B2 cesium iodide | PET-OMAD-S (machine-learned potential) | mean atomic volume: 45.6 Å³/atom [experiment: volume = 47.62 Å³/atom (diffraction)]
rock-salt sodium iodide | PBEsol | mean atomic volume: 32.6 Å³/atom [experiment: volume = 33.90 Å³/atom (diffraction)]
tetragonal TaMo₂ in I4/mmm | PBEsol | mean atomic volume: 16.0 Å³/atom
fluorite-type AuGa₂, biaxial ε_∥ = -1.5%, (001) plane | vdW-DF-C09 | mean atomic volume: 19.4 Å³/atom [experiment: unstrained AuGa2 (Fm-3m): volume = 18.57 Å³/atom (diffraction)]